Simulation summary

compound  space group  case  functional  result  experiment
orthorhombic Hf₂NbRe₃  Ama2  -  r²SCAN  atomic volume 17.8 Å3/atom  -
monoclinic Sc₂V₃Si₄  P2₁/c  -  r²SCAN  magnetic moment 0.00 μ_B/atom  -
orthorhombic K₂LiLuP₂  Ibam  -  r²SCANh  E_f -0.95 eV/atom  -
tetragonal Na₂LaSiO₄F  I4/mcm  -  GGA-PBEsol  theoretical lowest direct bandgap 4.31 eV  -
tetragonal Pd₃Ge  I4/mcm  -  r²SCAN  volumetric mass density 10.93 g/cc; energy relative to competing phases 21 meV/atom; cohesive energy of the solid 4.46 eV/atom; DOS at the Fermi level 0.15 per eV per atom  -
orthorhombic Mg₂MnH₇  Pmmn  -  r²SCAN  volumetric mass density 2.54 g/cc; energy relative to competing phases 7 meV/atom; cohesive energy of the solid 2.51 eV/atom  -
tetragonal Rb₂SnBr₄Cl₂  I4/mmm  -  HSEsol  atomic volume 31.9 Å3/atom  -
Y4Rh4Si7  Cmcm  -  r²SCAN  magnetic moment 0.00 μ_B/atom  -
monoclinic LiCaNiF₆  C2/c  -  r²SCAN  theoretical band gap 0.93 eV  -
monoclinic Li₂Ti₃O₆  C2/m  element: Li  r²SCAN  V_avg for Li intercalation 1.65 V  -
Hf6Pd7Al16  Fm-3m  -  r²SCAN  atomic volume 16.1 Å3/atom  -
MgPd5Bi  P4/mmm  -  r²SCAN  volumetric mass density 10.41 g/cc; energy relative to competing phases -3 meV/atom; cohesive energy of the solid 3.89 eV/atom; DOS at the Fermi level 0.35 per eV per atom  -
tetragonal SrPbCu₂O₄  I4mm  -  r²SCAN  theoretical band gap 0.00 eV  -
double perovskite Gd₂ZnMnO₆  -  -  GGA-PBE  theoretical band gap 1.82 eV  -
Cs2NiF5  P4/mmm  -  r²SCAN  E_f -2.61 eV/atom  -
LuSc2Pt4In  R-3m  -  r²SCAN  bulk modulus 145 GPa  -
monoclinic CsAuGa  P2₁/c  -  r²SCAN  atomic volume 39.1 Å3/atom  -
orthorhombic YAlC  Cmcm  -  r²SCAN  atomic volume 16.4 Å3/atom  -
rhombohedral MnV₄O₅  R3̄m  -  r²SCAN+U  maximum local moment m_max 4.23 Bohr magnetons; saturation magnetisation μ_0M_s 0.00 T; energy gain of the FM state over the most stable alternative spin configuration -251 meV per magnetic atom  -
ScHSe  P-6m2  -  r²SCAN+rVV10  atomic volume 13.8 Å3/atom  -
rock-salt KBr  Fm3̄m  -  GGA-PBE  atomic volume 37.7 Å3/atom  volume = 35.94 Å³/atom (diffraction)
hexagonal YbRhAs  P6̄2m  -  r²SCAN  E_f -1.13 eV/atom  -
Y2NF2  P-3m1  -  r²SCAN+rVV10  magnetic moment 0.00 μ_B/atom  -
orthorhombic CaO₂  Immm  -  a fit to the RPA's screening (on r²SCAN's bands)  screening wave vector 1.46 Å⁻¹  -